Crystal & Space group & System & Method & Remark & Calculated bandgap energy [eV] & experimental value \\
\hline
A15 niobium-germanium & - & - & WC & - & 0.00 & band gap = 0 eV (a metal, no gap) \\
CsCl-type CoFe & - & (111) in-plane biaxial strain of -1% & r2SCAN meta-GGA & - & 0.00 & unstrained CoFe (phase not stated): band gap = 0 eV (metallic, no gap) \\
ordered AlAs0.5P0.5 & P-4m2 & - & HSE06 hybrid DFT & - & 1.90 & - \\
PdNi2ZnCd2 & I4mm & - & r2SCAN meta-GGA & - & 0.00 & - \\
Na2AuH5 & I4mm & - & PBEsol+D3 & - & 0.64 & - \\
Pb3SnS2Se2 & Cmmm & at 2 GPa & r2SCAN meta-GGA & - & 0.00 & - \\
ordered Sn0.4Si0.6 & R-3m & - & HSE06 hybrid DFT & - & 0.41 & - \\
ordered Cd0.5Hg0.5Se0.5Te0.5 & Pm & - & GGA-PBEsol & - & 0.00 & - \\
Cd3Zn3S2Te4 & Cm & (001) in-plane biaxial strain of +1% & LC-ωPBE & - & 5.92 & - \\
ordered GaTe0.125Se0.875 & P3m1 & - & HSE06+D3(BJ) & - & 1.48 & - \\
K6S2Se & I4/mmm & - & r2SCAN meta-GGA & - & 2.65 & - \\
Ga2SiSe & I-42d & (100) in-plane biaxial strain of +1%, no out-of-plane cell relaxation & r²SCAN0 & - & 2.49 & - \\
ordered Cd0.8Mg0.2Te & R3m & - & LAK & - & 1.56 & - \\
tin disulfide & I-42d & - & r²SCAN+rVV10 & doubtful: it relaxed to a cell whose proportions differ from the given one's by over 8% & 2.14 & SnS2 (P-3m1): band gap = 2.28 eV (single crystal, p-type, halogen-free vapor transport, 5% excess sulfur) \\
RbK4CuO2S & P4/mmm & - & HSE06 hybrid DFT & - & 2.69 & - \\
gallium oxide & P6_3/mmc & - & EV93 & - & 2.65 & Ga2O3 (C2/m): band gap = 4.9 eV (bulk) \\
GdIr2Ga2 & I4/mmm & - & DFT-LDA & - & 0.00 & - \\
RaAs2O6 & P-31m & - & revPBE0 & - & 5.96 & - \\
ordered Ba0.5Sr0.5NiSi & P4mm & in the unit cell of BaCaNi2Si2 & GGA-PBEsol & - & 0.00 & - \\
alpha-tin monosulfide & Pnma & at 1 GPa & r2SCAN meta-GGA & - & 1.02 & SnS (herzenbergite, Pnma) at ambient pressure: band gap = 1.1 eV (indirect) \\
CsTlCuAgBr3Cl & P1 & - & r²SCAN+SOC & - & 2.66 & - \\
RhTeS2 & C2/m & - & HISS & - & 0.00 & - \\
LuOH & R-3m & - & mBJ & - & 4.97 & - \\
WRuNi2 & I-4m2 & - & DFT-LDA & - & 0.00 & - \\